First-principles data

wurtzite magnesium oxide (P6_3mc, hexagonal) by rigid-ion Morse (force field) → volume 12 Å³ per atom; vs experiment: MgO (Fm-3m): volume = 9.35 Å³/atom (300 K, diffraction)
ZrTi3O8 (C222, orthorhombic), uniaxial [001] strain of -1.5% by DFT (PBEsol) → me* 0.65 mₑ